DFT results

formula & space group & system & method & remark & result & observed \\
\hline
monoclinic IrAl4 & C2/m & - & DFT-r2SCAN & - & current spin polarization (I_maj − I_min)/(I_maj + I_min) 0.00 %; lowest plasma frequency ω_p along any direction 2.92 eV; largest principal plasma frequency 6.10 eV; resistivity scaling figure of merit ρ_0 × λ 20.5 10⁻¹⁶ Ω m²; resistivity × electron MFP, best axis 11.7 10⁻¹⁶ Ω m²; worst-axis ρλ product 40.5 10⁻¹⁶ Ω m² & - \\
trigonal Mg2ZnN2 & P3m1 & - & evGW0 from r2SCAN & - & minimum vertical QP gap in eigenvalue-only self-consistent GW with fixed W (evGW0) 2.19 eV & - \\
zincblende aluminum nitride & - & - & DFT-r2SCAN & - & calculated direct band gap 4.84 eV & AlN (F-43m): smallest direct gap 5.93 eV (film, spectroscopic ellipsometry) \\
Ag2CdSiTe4 & I-4 & - & DFT-HSE06 & - & calculated band-gap energy 1.44 eV & - \\
rhombohedral BeAlPTe & R3m & carriers: electrons & PBEsol, with HSE06's band energies & - & conduction-band valley factor 3.6 & - \\
LiMgCr(PO4)2 & Cm & temperature: 300 & Boltzmann equation in r2SCAN+U & - & mean phonon Γ/ω at 300 K (r2SCAN+U BTE) 1.93 %; coherence fraction κ_C/κ_L at 300 K (r2SCAN+U, BTE) 4.35 % & - \\
tetragonal AgCdSbSe4 & I-4 & - & TASK & - & calculated band-gap energy 1.37 eV & - \\
rhombohedral K4Zn7Sn6Sb10 & R3c & (12-32) facet & DFT-r2SCAN & may be polar & surface energy γ 0.42 J/m² & - \\
monoclinic Al3SiP2ON7 & Pm & temperature: 300, grain: 20 & DFT-r2SCAN & - & LTC in the direction of easiest heat flow at 300 K from the phonon Boltzmann equation at the r2SCAN level 134.01 W/mK; average LTC at 300 K excluding isotope scattering, from r2SCAN Boltzmann transport calculations 79.46 W/mK; four-phonon contribution to the total scattering rate of heat-carrying phonons at 300 K (BTE, r2SCAN) 2.9 %; r2SCAN BTE mean free path Λ_50 at 50% thermal conductivity accumulation at 300 K 134.8 nm; a-axis lattice thermal conductivity at 300 K (r2SCAN, phonon BTE) 49.81 W/mK; b-axis lattice thermal conductivity at 300 K from the Boltzmann transport equation with r2SCAN 134.01 W/mK & - \\
BaTi2Ge2Te3 & Cmcm & - & DFT-r2SCAN & - & ρ 5.88 g/cc; energy relative to competing phases 52 meV per atom; cohesive energy per atom 4.20 eV atom⁻¹; total DOS at the Fermi energy 0.24 per eV per atom & - \\
Y4Ni3ZrO14 & Pmna & - & r2SCAN+U & - & ρ 5.64 g/cc; energy relative to competing phases 79 meV per atom & - \\
rhombohedral TbDyTe2 & R-3m & - & DFT-r2SCAN & - & E_form -1.52 eV atom⁻¹ & - \\
gamma′-vanadium pentoxide & Pnma & wavelength: 248, thickness: 2000, diameter: 80, bias: 5, gap: HSE06, bands: semilocal & HSE06, without spin-orbit coupling & - & calculated photodiode band gap 3.01 eV & - \\
orthorhombic HfTaZnGa4Ge & Pmm2 & - & DFT-r2SCAN & - & shear modulus 92 GPa; Young's modulus (Y) 223 GPa & - \\
monoclinic Ba3Al6Si2O16 & C2 & - & DFT-r2SCAN & - & V/N 15.0 Å³/atom & - \\
Zr2O & P-31m & - & DFT-r2SCAN & - & V/N 15.9 Å³/atom & - \\
rhombohedral zinc germanate & - & - & DFT-HSE06 & - & calculated direct band gap 4.05 eV; ρ 4.72 g/cc; energy relative to competing phases -47 meV per atom & band gap 4.68 eV, density 4.823 g/cm³ (R-3) \\
tetragonal Na4Pd2O & P4/nmm & (113) facet & DFT-r2SCAN & - & surface energy γ 0.68 J/m² & - \\
Ca2ScNbO6 & P21/c & - & DFT-r2SCAN & - & magnetic moment per atom 0.00 μB/atom & - \\
MgSn3Sb4 & Pm-3m & - & DFT-r2SCAN & - & intrinsic resistivity at 300 K 49.8 μΩ cm & - \\
ScSiO2N & C2/m & - & DFT-r2SCAN & - & r2SCAN-calculated ε_inf 4.29 & - \\
tetragonal Mn3P & I4mm & - & DFT-r2SCAN & - & ρ 6.33 g/cc; energy relative to competing phases 213 meV per atom; cohesive energy per atom 3.47 eV atom⁻¹; total DOS at the Fermi energy 0.63 per eV per atom & Mn3P (I-4): density 6.7 g/cm³ \\
tetragonal Ag4AsSe4I & I-4 & - & DFT-r2SCAN & - & magnetic moment per atom 0.00 μB/atom & - \\
Li3Sb & Fm-3m & - & DFT-r2SCAN & - & E_form -0.73 eV atom⁻¹ & - \\
orthorhombic Ta3Ge & Cmcm & - & DFT-r2SCAN & - & bulk modulus B_0 208 GPa & - \\
monoclinic cupric oxide (CuO) & C2/c & - & r2SCAN+U & - & shear modulus 30 GPa; Young's modulus (Y) 84 GPa & - \\
Ti3Ni2Sn3 & P3m1 & - & r2SCAN+rVV10 & - & shear modulus 61 GPa; Young's modulus (Y) 156 GPa & - \\
orthorhombic Zn2BeO3 & Cmc2_1 & - & HSE06+D3 & - & E_form -1.97 eV atom⁻¹ & - \\
tetragonal DyMg2Rh3 & I4/mmm & - & DFT-r2SCAN & - & shear modulus 56 GPa; Young's modulus (Y) 145 GPa & - \\
Y9HgTaW5O32 & P2 & - & DFT-PBEsol & - & E_form -2.93 eV atom⁻¹ & - \\
full-Heusler Ru2TiGe & - & (331) facet & DFT-r2SCAN & - & work function φ 4.28 eV & - \\
orthorhombic platinum(II) iodide (PtI2) & Pnnm & - & DFT-r2SCAN & - & V/N 38.4 Å³/atom & - \\